DFT results

[r2SCAN+SOC] V₄NbGe₄ [#87]: N(E) within ~0.2 eV of EF = 0.726 states/eV per atom
[r2SCAN+SOC] AlPd₂ [#139]: volume = 14 Å³/atom
[PET-OMat-S (machine-learned potential)] Y4GaAs5 [Imm2]: volume = 32 Å³/atom
[HSE06] K₂CuAs [#63]: calculated energy gap = 1.8 eV
[WC] wurtzite ZnTe, biaxial ε∥ = -1.2%, (0001) plane: calculated energy gap = 1.1 eV [experimental value: ZnTe (P63mc): band gap = 2.3 eV (nanostructure, micro-photoluminescence of single nanowires at room temperature)]
[PBEsol] Cs3BrCl2 [Cmcm]: formation energy from the elements = -2.0 eV per atom
[BEEF-vdW] anatase TiO₂: volume = 12 Å³/atom [experimental value: volume = 12.01 Å³/atom (diffraction)]
[PBEsol] antiperovskite Mg₃NBi, at 20 GPa: lowest zone-centre optic mode frequency (negative when imaginary) = 183.6 cm^-1, mean κ_lat (T = 300 K) = 13.73 W m⁻¹ K⁻¹, orientation-averaged phonon thermal conductivity at 300 K for isotopically pure material = 14.41 W m⁻¹ K⁻¹
[HSE06] Sr₄MnPdO₆ [#12] (remark: doubtful): volume = 15 Å³/atom
[rVV10] ordered SnS₁.₅Te₀.₅ [#12]: formation energy from the elements = -0.4 eV per atom
[MACE-MPA-0 (machine-learned potential)] W₂Co [#140]: lowest zone-centre optic mode frequency (negative when imaginary) = 58.71 cm^-1
[MEAM (force field)] Fe4Al3 [I4/mmm], +3% uniaxial strain along [001]: elastic strain energy = 3.568 meV/atom, uniaxial stress σ (positive in tension) = 3.037 GPa